{"compound": "ordered Ti2Mo0.5W0.5SeTe5", "space_group": "Cm, monoclinic", "system": "-1% uniaxial strain along [010]", "method": "rVV10", "calculated band gap [eV]": 0.00}
{"compound": "Ta2Mn3Al", "space_group": "P4/mmm, tetragonal", "system": "-2.4% biaxial strain in the (110) plane", "method": "DFT-LDA", "density of states within about 0.2 eV of the Fermi level [states/eV per atom]": 0.948, "spin polarisation near the Fermi level [%]": -61.33, "largest spin moment on one atom [μB]": 0.771}
{"compound": "SnBi2PbO6", "space_group": "R3", "system": "on the lattice of FeBi2PbO6", "method": "DFT (PBEsol)", "mean electron mass [m_e]": 0.78}
{"compound": "CsCl-type TiPd", "system": "at 7.5 GPa", "method": "r2SCAN meta-GGA", "volume [Å³/atom]": 15.1, "expt.": "TiPd (Pm-3m) at ambient pressure: volume 16.08 Å³/atom (diffraction)"}
{"compound": "TiSn3S8", "space_group": "P3m1, trigonal", "method": "MVS", "remark": "doubtful", "mean electron mass [m_e]": 0.51}
{"compound": "Fe2Pd3Pt2Ni", "space_group": "Amm2, orthorhombic", "method": "PET-OMat-S (machine-learned potential)", "remark": "without LO-TO splitting", "top optical phonon [cm-1]": 252}
{"compound": "TiZn2Al5", "space_group": "C2/m", "system": "-2% biaxial strain in the (010) plane", "method": "HSE06 hybrid DFT", "calculated band gap [eV]": 0.00}
{"compound": "ordered Al0.25In0.5Ga0.25P0.75Sb0.25", "space_group": "Pm, monoclinic", "method": "r2SCAN meta-GGA", "calculated smallest direct gap [eV]": 0.805}